DFT results

With optB88-vdW, we obtain for A15 SnTa3 a density of states within about 0.4 eV of the Fermi level of 1.050 states/eV per atom.

With HSE, we obtain for a neutral Rh-on-Al antisite in Ca2Rh3Al (space group R-3m) (24-atom cell, from the pure elements) (remark: doubtful: it includes the strain energy of another functional's geometry) a defect formation energy of 1.7 eV.

Calculations on Sb incorporated on the Si sublattice (site 4 of 4) in triclinic Sn4Si4CGe7 (space group P1, No. 1) (on 1 of 8 sublattice sites) with r²SCAN+SOC yield a substitution energy of 0.7 eV.

Calculations on a neutral Sr vacancy in Sr2Ag4In3Al (space group P-4m2) (30-atom cell, from the pure elements) with GGA-PBEsol yield a defect formation energy of 3.0 eV.

With HSE, we obtain for the (101) scheelite-type ZrGeO4 surface (8.8 Å slab) an ionization potential of 7.2 eV.

Calculations on K substituting for Lu in scheelite-type LuVO4 (space group I41/a) (1 in 8) with r²SCAN yield a net spin moment of the cell of 2 μB and a largest spin moment on one atom of 0.132 μB.

With GGA-PBEsol, we obtain for the (11-20) rhombohedral ZrScP2 surface (space group R-3m, No. 166) (5.5 Å slab) a work function of 4.1 eV.

With GW (G₀W₀@r²SCAN), we obtain for a neutral Kr interstitial in KNiRhCl6 (space group P312) (27-atom cell) (remark: doubtful) a calculated widest gap near the Fermi level of 3.946 eV and a calculated gap between filled and empty levels of 3.946 eV.

With MS0, we obtain for Pb substituting for Bi in MgBi2O6 (space group P42/mnm) (6.25% Pb) (remark: doubtful: the moment doesn't fit the electron count, so bands are partly filled on this k-mesh) a calculated gap between filled and empty levels of 0.000 eV.

Calculations on O substituting for N (site 1 of 3) in HfTi5N5 (space group P-1) (1 in 15) with r²SCAN yield a substitution energy of -1.6 eV.

With r²SCAN-L, we obtain for a neutral Y-on-La antisite defect (next to 8 La and 4 Y) in tetragonal YLa2Mg (space group P4mm, No. 99) (vs. pure elements, 32 atoms/cell) (remark: doubtful: it includes the strain energy of another functional's geometry) a defect formation energy of 0.0 eV.

Calculations on the (001) orthorhombic PtSrH4 surface (space group Immm, No. 71) (10.5 Å slab) with vdW-DF3-opt1 yield a calculated smallest direct gap of 1.908 eV.

With r²SCAN+rVV10, we obtain for the (11-20) surface of VCo2NiSi5 (space group P3m1) (5.6 Å film) (remark: doubtful: the cells may differ in a second way, such as a distortion that only some of them made, so their differences needn't come from the stated change) a surface energy of 2.3 J/m².

Calculations on orthorhombic Ru3Ba4O10 (space group Cmce, No. 64) with WC yield a density of states within about 0.4 eV of the Fermi level of 0.526 states/eV per atom, a spin polarisation near the Fermi level of -14.34 % and a largest spin moment on one atom of 0.898 μB. Experiment gives Ru3Ba4O10 (Cmce) an ordered moment of 1 μB (for Ru, neutron powder diffraction).

Calculations on tetragonal GaAl3Rh8Fe2Ag2 (space group I4/mmm, No. 139) with PET-OMat-S (machine-learned potential) yield a transverse speed of sound in a polycrystal of 2.649 km/s and an elastic Debye temperature of 365.5 K.

Calculations on hexagonal Ti2GeN (space group P63/mmc, No. 194) with WC yield a density of states within about 0.4 eV of the Fermi level of 0.531 states/eV per atom.

Calculations on an isolated sheet of rhombohedral Y2CBr2 (space group R-3m, No. 166) (2 layers thick) with TASK yield an ionization potential of 5.9 eV.

Calculations on Al substituting for Sn in La4Ag3Sn (space group I4/mmm) (1 in 4) with r²SCAN+SOC yield a density of states within about 0.4 eV of the Fermi level of 0.967 states/eV per atom.

Calculations on Mn substituting for Mo in Mg2Mo3O8 (space group P63mc) (1 in 6) with r²SCAN (remark: doubtful: this method may have relaxed the cell to another structure than the given one) yield a lattice constant a of 5.758 Å, a lattice constant c of 10.16 Å, a mean distance from the doped site to its 6 nearest neighbours of 1.944 Å and a change in volume per atom of -1.778 %.

With r²SCAN, we obtain for a neutral C interstitial in TiMnRuSi (space group F-43m) (32-atom cell, from the pure elements) a defect formation energy of 1.2 eV.

With HISS, we obtain for the (010) orthorhombic CoV5 surface (space group Cmmm, No. 65) (6.1 Å slab) a density of states within about 0.2 eV of the Fermi level of 0.763 states/eV per atom.

Calculations on orthorhombic In2AlNi5 (space group Cmmm, No. 65) with r²SCAN yield a mean distance from In to its 12 nearest neighbours of 2.672 Å.

Calculations on S incorporated on the Cl sublattice in monoclinic HfCs2F4Cl2 (space group C2/m, No. 12) (on 1 of 8 sublattice sites) with HSE yield a lattice constant a of 13.43 Å, a lattice constant b of 6.554 Å, a lattice constant c of 5.523 Å, a mean distance from the doped site to its nearest neighbour of 2.595 Å and a change in volume per atom of 1.059 %.

With optB86b-vdW, we obtain for Bi substituting for Zn in wurtzite ZnTe (space group P63mc) (1 in 18) (remark: doubtful: the moment doesn't fit the electron count, so bands are partly filled on this k-mesh) a net spin moment of the cell of 0.748 μB and a largest spin moment on one atom of 0.174 μB.